First-principles data

| Compound | Space group | System | Theory | Remark | Result | measured |
|---|---|---|---|---|---|---|
| PtPdSi2 | Pmc21 | (010) surface, 12.2 Å film | PET-OMAD-S (machine-learned potential) | - | γ_surf 2.12 J/m^2 | - |
| VS2 (vanadium disulfide) | No. 164 | ultrathin sheet, 1L | PBE+D3(BJ) | - | vacuum work function 5.43 eV | - |
| Ga1 Mg1 O4 Sc1 | No. 160 | (11-20) surface, film 4.9 angstroms in thickness | RPBE | doubtful: it includes the strain energy of another functional's geometry | γ_surf 1.08 J/m^2 | - |
| MnZnPCl | R3m | sheet, 2 layers | LDA | not the ground state | maximum atom-resolved spin moment 4.147 μB | - |
| O5 P1 Ta1 | No. 129 | (1 0 0) surface, film 12.9 angstroms in thickness | vdW-DF-cx | - | electron affinity 5.07 eV | - |
| rutile ruthenium dioxide | - | neutral Ru-site vacancy, Ru-rich case, periodic cell with 24 atoms | PBE | - | formation enthalpy 2.55 eV | - |
| As1 Ga7 P3 Sb3 | No. 146 | - | PET-OMAD-S (machine-learned potential) | - | polycrystalline shear wave velocity 2.656 km/s; Θ_D (elastic) 306.0 K | - |
| S7 Se1 Sn3 Ti1 | No. 8 | ultrathin sheet, 1L | HSE06 | - | electron affinity 5.71 eV | - |
| cubic CsO4Cl | F-43m | (001) surface, 8.1 Å film | LDA | - | electron affinity 1.80 eV | - |
| As5 Ga6 P1 | No. 156 | Si-for-Ga substitution (site 3 of 6), 1 of 18 replaced | LDA | - | calculated maximum bandgap in the neighbourhood of the Fermi energy 0.470 eV; calculated highest occupied to lowest unoccupied eigenvalue gap 0.000 eV | - |
| CrB-type calcium monosilicide | - | (0 0 1) surface, film 7.8 angstroms in thickness | PET-MAD-S 1.6 (machine-learned potential) | - | γ_surf 0.94 J/m^2 | - |
| Mg1 O4 Zn3 | No. 8 | Cu-for-Mg substitution (site 2 of 2), 1 of 4 replaced | r²SCAN | - | total spin magnetic moment of the cell 1 μB; maximum atom-resolved spin moment 0.663 μB | - |
| Pb3 Se1 Sn1 Te3 | No. 123 | P-for-Se substitution, 1 of 4 replaced | r²SCAN | - | lattice parameter a 4.508 angstrom; c 12.80 angstrom; mean distance between the dopant and its 6 nearest neighbours 2.987 angstrom; relative change in volume per atom -1.303 % | - |
| As1 Ga1 In1 P1 | No. 160 | - | LDA | - | calculated highest occupied to lowest unoccupied eigenvalue gap 0.000 eV | - |
| alpha-germanium selenide | - | ultrathin sheet, 3-layer | HSE06@PBE | - | ionization potential 4.80 eV | GeSe (orthorhombic (GeS-type, Pnma)): ionisation energy = 5.47 eV (photoemission) |
| Al1 Bi3 Ga2 | No. 119 | - | MACE-MPA-0 (machine-learned potential) | without LO-TO splitting | top zone-centre optical mode 252 cm-1 | - |
| zinc-blende InSb | F-43m | (110) surface, 11.7 Å film | LDA | - | ionization potential 4.75 eV | ionisation energy = 4.84 eV (single crystal, (110) face, 1x1 surface) |
| C1 Ge3 Si3 Sn1 | No. 8 | - | SevenNet-0 (machine-learned potential) | without LO-TO splitting | top zone-centre optical mode 645 cm-1 | - |
| Cu2ZnGeSe4 | I-4 | - | LDA | - | lattice parameter a 5.499 angstrom; c 10.95 angstrom | a = 5.61 Å (X-ray diffraction) |
| wurtzite indium phosphide | No. 186 | - | r²SCAN | - | lattice parameter a 4.170 angstrom; c 6.843 angstrom | InP (P63mc): a = 4.142, c = 6.801 Å (nanostructure, X-ray diffraction) |
| Al4 Mg1 O8 Zn1 | No. 119 | - | PBE+D3(BJ) | - | calculated maximum bandgap in the neighbourhood of the Fermi energy 4.593 eV; calculated highest occupied to lowest unoccupied eigenvalue gap 4.593 eV | - |
| Nb1 Ta3 | No. 65 | (0 1 0) surface, film 9.4 angstroms in thickness | PBEsol | - | vacuum work function 4.82 eV | - |
| Sn3PtTe8 | P-3m1 | (10-10) surface, 3.7 Å film | PBE | - | γ_surf 0.20 J/m^2 | - |
| Sb4 Se1 Te5 | No. 1 | neutral H interstitial, 30 atoms per supercell, pure elements as reference | PBEsol | - | formation enthalpy 0.84 eV | - |